Simulation summary

cubic Mn3Co (110) in Fm-3m, 7.9 Å thin film
functional: GGA-PBEsol
remark: doubtful
surface energy: 2.52 J/m2

zinc-blende ZnS in F-43m, rhenium replacing zinc, 1 of 16 replaced
functional: vdW-DF
net spin moment of the cell: 1 μB
largest spin moment on one atom: 0.629 μB

orthorhombic LaNiGe2 (001) in Cmcm, 4.2 Å thin film
functional: SG4
remark: doubtful: it includes the strain energy of another functional's geometry
surface energy: 1.37 J/m2

monoclinic Sc2Ag2SnS6 (010) in C2/m, 5.6 Å thin film
functional: r2SCAN meta-GGA
surface energy: 0.92 J/m2

tetragonal Pt8Ni (001) in I4/mmm, 7.7 Å thin film
functional: PET-OMat-S (machine-learned potential)
surface energy: 1.93 J/m2

orthorhombic SrScAgSSe2 (110) in Cmcm, 3.8 Å thin film
functional: HISS
ionization energy: 5.40 eV

orthorhombic Ag2SiSeTe2 (010) in Cmc2_1, 11.1 Å thin film
functional: r2SCAN meta-GGA
ionization energy: 5.29 eV

tetragonal Hf2PdAu3 in P4mm
functional: MACE-MPA-0 (machine-learned potential)
lowest optical phonon at the zone centre (negative if imaginary): 68.69 cm⁻¹

monoclinic La6NO5 in C2/m
functional: r2SCAN meta-GGA
density of states within about 0.4 eV of the Fermi level: 0.419 states/eV per atom

tetragonal Ca3Ag2Zn in P4/mmm
functional: GGA-PBEsol
energy of formation: -0.26 eV/atom

MnNiSe3S in Cm
functional: HSE06 hybrid DFT
remark: doubtful
calculated band gap: 0.00 eV

tetragonal HfGeSe in P4/nmm, bromine replacing selenium, 1 of 16 replaced
functional: DFT-LDA
remark: doubtful: it includes the strain energy of another functional's geometry
substitution energy: 0.74 eV

tetragonal AlGaTe5 in I-4
functional: DFT-LDA
volume: 29.1 Å³/atom

CsCl-type CsH (110), 15.8 Å thin film
functional: GGA-PBEsol
remark: doubtful: the cell, or its vacuum, may be too small for this result
calculated band gap: 2.14 eV
expt.: CsH (Fm-3m): band gap 4.4 eV (at zero pressure)

tetragonal Ca2YZn3 (110) in P4/mmm, 10.1 Å thin film
functional: DFT-LDA
remark: doubtful: it includes the strain energy of another functional's geometry
surface energy: 0.93 J/m2

YAgSe2 in P-3m1
functional: MACE-MPA-0 (machine-learned potential)
energy of formation: -1.21 eV/atom

cubic Mo3As in Pm-3n
functional: WC
density of states within about 0.4 eV of the Fermi level: 0.677 states/eV per atom

ZrGeO4 in I41/a
functional: SevenNet-0 (machine-learned potential)
volume: 10.8 Å³/atom
expt.: volume 10.41 Å³/atom (diffraction)

monoclinic GeBiTe3 in C2/m
functional: GGA-PBEsol
mean distance from Bi to its 6 nearest neighbours: 3.125 Å

tetragonal Zr4CoNi (100) in I422, 9.5 Å thin film
functional: HSE06 hybrid DFT
density of states within about 0.2 eV of the Fermi level: 0.654 states/eV per atom

Y2MnS4 in Cmc21, N substituting for S (site 4 of 4), 1 in 16
functional: GGA-PBEsol
remark: not the ground state; doubtful: the moment doesn't fit the electron count, so bands are partly filled on this k-mesh
density of states within about 0.4 eV of the Fermi level: 0.260 states/eV per atom
spin polarisation near the Fermi level: 82.72 %
net spin moment of the cell: 18.8 μB
largest spin moment on one atom: 4.114 μB

monoclinic CuCdHgGaSe4 in C2
functional: vdW-DF-C09
remark: doubtful: it includes the strain energy of another functional's geometry
energy of mixing from CuHg2GaSe4 and CuCd2GaSe4 in the I-42m structure: 0.268 meV/atom

orthorhombic YZn2Ge2 in Cmcm
functional: GGA-PBEsol
lattice constant a: 3.983 Å
lattice constant b: 22.38 Å
lattice constant c: 3.973 Å
density: 6.845 g/cm³
mean distance to the nearest neighbour: 2.715 Å
shortest distance between two atoms: 2.617 Å

Mg3BePo4 in P-43m
functional: r2SCAN meta-GGA
hole mass (harmonic mean over directions): 0.283 m_e
shear modulus (Hill average): 14.58 GPa
Young's modulus (Hill average): 38.52 GPa
energy of mixing from BePo and MgPo in the F-43m structure: 35.52 meV/atom
Poisson's ratio (Hill average): 0.321
longitudinal speed of sound in a polycrystal: 3.131 km/s